* Bi4Ba3O12 (#204), V_Ba[0] defect, 38-atom supercell, elemental reference states: DFT-r2SCAN (remark: doubtful) E_form 8.45 eV
* Ga4BP4Sb, (11-20) film, approximately 8 Å thick, indexed in the unit cell of the ordered structure: DFT-HSE06 (remark: doubtful: this k-mesh is coarse for a metal) EA 4.16 eV
* orthorhombic BeSiN2 (100) (#33), 12.4 Å thick: DFT-HSE06 E_surf 2.61 J m⁻²
* SnScMg2 (#123), V_Sc[0] defect, 32-atom supercell, elemental reference states: DFT-r2SCAN E_form 1.63 eV
* VTa3Hf2C6 (100) (#12), 14.1 Å thick: DFT-r2SCAN E_surf 3.66 J m⁻²
* Ni2Pd2TiZr2As4 (#6): PET-OMat-S (machine-learned potential) V/N 16.9 Å³ per atom
* LaKS2 (#166): r2SCAN+D3(BJ) calculated band-gap energy 2.99 eV [experiment: LaKS2 (R-3m): optical gap 3.82 eV (at room temperature, from the photoluminescence excitation spectrum, on a lightly Eu-doped single crystal)]
* Al6CuAg (#225), Mn_Cu defect, 1 out of 4: DFT-HSE06 (remark: doubtful) ΔE_sub -0.23 eV
* Nb5Ge (010) (#65), 13.5 Å thick: vdW-DF workfunction 4.21 eV
* GdSF (#129), Li_i[0] defect, 24-atom supercell, elemental reference states: SevenNet-l3i5 (machine-learned potential) E_form 0.68 eV
* Sr2Ga2TaNbO10 (P-1): DFT-r2SCAN orientationally averaged effective hole mass (harmonic average) 2.612 m_e, median ħω of optical transitions 8.515 eV, mixing energy relative to SrGaTaO5 and SrGaNbO5 in the C2/c structure 0.114 meV atom⁻¹
* Ga3V5 (100) (#119), 7.3 Å thick: DFT-r2SCAN nearest-neighbor distance averaged over all atoms 2.545 angstrom, film thickness t from the outermost nuclear positions 6.018 angstrom, minimum nearest-neighbour distance 2.451 angstrom
* ZrIn2F6 (010) (#12), 7.7 Å thick: DFT-r2SCAN EA 3.30 eV
* Pt4Sc2YLa (#123): PET-MAD-S 1.6 (machine-learned potential) V/N 20.1 Å³ per atom
* GaAu2LaSi (100) (#129), 6.5 Å thick: r2SCAN+D3(BJ) (remark: doubtful) mean density of states in a window of roughly ±0.2 eV centred on EF 0.415 states/eV per atom
* SnVS4 (#31), sheet, number of layers: 2: optB86b-vdW DOS spin polarization near EF 76.38 %, maximum spin magnetic moment on a single atom 0.899 μB